First-principles data

crystal & symmetry & system & expt. & method & remark & result \\
\hline
calcium pyrotantalate & Fd3̄m & Zn substitutional on Ca, 1 out of 8 & - & DD-RSH-CAM & - & calculated maximum gap around the Fermi energy 5.138 eV; calculated occupied-unoccupied gap 5.138 eV \\
Bi₂AcLi₂K & P3̄m1 & - & - & HSE06 hybrid DFT & - & calculated maximum gap around the Fermi energy 1.063 eV; calculated occupied-unoccupied gap 1.063 eV \\
YLiCs₂I₆ & Fm3̄m & - & - & HSE06 hybrid DFT & - & calculated maximum gap around the Fermi energy 4.054 eV; calculated occupied-unoccupied gap 4.054 eV \\
AgYSrSe₃ & P2₁/m & neutral vacancy on the Y sublattice, 24-atom simulation cell & - & GGA-PBEsol & - & calculated maximum gap around the Fermi energy 1.076 eV; calculated occupied-unoccupied gap 0.000 eV \\
SnPSe₃ & Pc & Ge substitutional on P (site 1 of 2), 1 out of 8 & undoped SnPSe3 (Pc): band gap = 2.0 eV (77 K) & TM & - & calculated maximum gap around the Fermi energy 1.215 eV; calculated occupied-unoccupied gap 0.000 eV \\
HHgOF & P2₁2₁2₁ & N substitutional on O, 1 out of 8 & - & r²SCAN+D3(BJ) & - & calculated maximum gap around the Fermi energy 0.908 eV; calculated occupied-unoccupied gap 0.484 eV \\
Cd₃ZnSe₄ & P4̄3m & vanadium substitutional on Zn, 1 out of 4 & - & GGA-PBEsol & - & calculated maximum gap around the Fermi energy 0.816 eV; calculated occupied-unoccupied gap 0.000 eV \\
monoclinic silver(I) carbonate & - & - & band gap = 2.5 eV (monoclinic) & HSE06 hybrid DFT & - & calculated maximum gap around the Fermi energy 1.936 eV; calculated occupied-unoccupied gap 1.936 eV \\
GaInSe₂ & P6̄m2 & - & - & r²SCAN+D3(BJ) & - & calculated maximum gap around the Fermi energy 0.903 eV; calculated occupied-unoccupied gap 0.903 eV \\
Zn₄SSe₃ & Cm & - & - & HSE06 hybrid DFT & - & calculated maximum gap around the Fermi energy 2.458 eV; calculated occupied-unoccupied gap 2.458 eV \\
tetracalcium trialuminate & I4̄3m & Ag substitutional on Ca, 1 out of 8 & - & GGA-PBEsol & - & calculated maximum gap around the Fermi energy 3.218 eV; calculated occupied-unoccupied gap 0.000 eV \\
La₂CaO₄ & Fd3̄m & S substitutional on O, 1 out of 32 & - & HSE06 hybrid DFT & - & calculated maximum gap around the Fermi energy 4.545 eV; calculated occupied-unoccupied gap 4.545 eV \\
magnesium aluminum oxide spinel & Fd3̄m & Pd substitutional on Al, 1 out of 16 & - & DD-RSH-CAM & - & calculated maximum gap around the Fermi energy 5.287 eV; calculated occupied-unoccupied gap 5.287 eV; total magnetization of the cell 1 Bohr magnetons; largest single-site spin moment (m_max) 0.672 Bohr magnetons \\
Pb6SnS7 & R-3 & - & - & HSE06 hybrid DFT & - & calculated maximum gap around the Fermi energy 0.647 eV; calculated occupied-unoccupied gap 0.647 eV \\
high-pressure δ-vanadia & - & - & V2O5 (Pmmn): band gap = 2.34 eV & LDA+U & - & calculated maximum gap around the Fermi energy 1.704 eV; calculated occupied-unoccupied gap 1.704 eV \\
W₂Ba₃O₉ & R3̄c & Ce substitutional on W, 1 out of 4 & - & HSE06 hybrid DFT & - & calculated maximum gap around the Fermi energy 3.027 eV; calculated occupied-unoccupied gap 1.306 eV; total magnetization of the cell 2 Bohr magnetons; largest single-site spin moment (m_max) 0.444 Bohr magnetons \\
Ta₂NaKO₆ & Amm2 & - & - & HSE06 hybrid DFT & - & calculated maximum gap around the Fermi energy 3.641 eV; calculated occupied-unoccupied gap 3.641 eV \\
Mg2CdZnSe4 & Cm & neutral Cd interstitial, 32-atom cell & - & HSE06 hybrid DFT & - & calculated maximum gap around the Fermi energy 0.985 eV; calculated occupied-unoccupied gap 0.759 eV \\
Al₂Zn₃O₆ & R3m & neutral vacancy on the Zn sublattice (site 1 of 3), 44-atom simulation cell & - & HSE06 hybrid DFT & - & calculated maximum gap around the Fermi energy 2.697 eV; calculated occupied-unoccupied gap 0.586 eV; total magnetization of the cell 2 Bohr magnetons; largest single-site spin moment (m_max) 0.576 Bohr magnetons \\
BeCdZnTe3 & P3m1 & - & - & GLLB-SC & - & calculated maximum gap around the Fermi energy 1.909 eV; calculated occupied-unoccupied gap 1.909 eV \\
MnK₄Br₆ & R3̄c & neutral antisite Mn on the Br sublattice, 44-atom simulation cell & - & HSE06 hybrid DFT & - & calculated maximum gap around the Fermi energy 1.603 eV; calculated occupied-unoccupied gap 1.335 eV; total magnetization of the cell 24 Bohr magnetons; largest single-site spin moment (m_max) 4.675 Bohr magnetons \\
AgAlO2 & Pna21 & Cd substituting for Ag, 1 in 8 & AgAlO2 (Pna21): optical gap = 2.95 eV (at an unstated temperature, on a powder) & HSE06 hybrid DFT & - & calculated maximum gap around the Fermi energy 1.995 eV; calculated occupied-unoccupied gap 0.000 eV \\
Pb4S3Se & R-3m & neutral Se-on-S antisite (site 2 of 2), 32-atom cell & - & HSE06 hybrid DFT & - & calculated maximum gap around the Fermi energy 0.799 eV; calculated occupied-unoccupied gap 0.799 eV \\
wurtzite-stannite CdCu₂SiS₄ & - & Cr substitutional on Cd, 1 out of 4 & undoped CdCu2SiS4 (wurtz-stannite, Pmn21): band gap = 2.45 eV (300 K, indirect) & BEEF-vdW & doubtful & calculated maximum gap around the Fermi energy 0.814 eV \\
rhombohedral arsenic(III) telluride & - & Cd substitutional on As, 1 out of 14 & undoped As2Te3 (C2/m): band gap = 1.0 eV (298 K) & HSE06+D3(BJ) & - & calculated maximum gap around the Fermi energy 0.697 eV; calculated occupied-unoccupied gap 0.000 eV \\
Al₃In₄Sb₇ & Imm2 & neutral vacancy on the In sublattice (site 1 of 2), 28-atom simulation cell & - & OFR2 & - & calculated maximum gap around the Fermi energy 0.285 eV; calculated occupied-unoccupied gap 0.000 eV \\
AlGa₃P₂Sb₂ & Pm & - & - & evGW0@r²SCAN & - & calculated maximum gap around the Fermi energy 0.577 eV; calculated occupied-unoccupied gap 0.577 eV \\
Sb₄S₃SeTe₂ & Cm & - & - & r²SCAN0 & - & calculated maximum gap around the Fermi energy 0.951 eV; calculated occupied-unoccupied gap 0.951 eV \\
wurtzite MgTe & P63mc & As substituting for Mg, 1 in 18 & undoped MgTe (β, wurtzite, P63mc): band gap = 3.49 eV (direct) & TPSS & doubtful & calculated maximum gap around the Fermi energy 0.587 eV \\
SnCaSr₂Te₄ & P2/m & Pb substitutional on Sn, 1 out of 4 & - & GW (G₀W₀@r²SCAN) & - & calculated maximum gap around the Fermi energy 2.535 eV; calculated occupied-unoccupied gap 2.535 eV \\
FeSeS & P2₁/c & neutral vacancy on the Fe sublattice, 24-atom simulation cell & - & DD-RSH-CAM & - & calculated maximum gap around the Fermi energy 1.659 eV; calculated occupied-unoccupied gap 0.000 eV \\
InGa3Te3Se & P3m1 & - & - & BEEF-vdW & - & calculated maximum gap around the Fermi energy 0.539 eV; calculated occupied-unoccupied gap 0.539 eV \\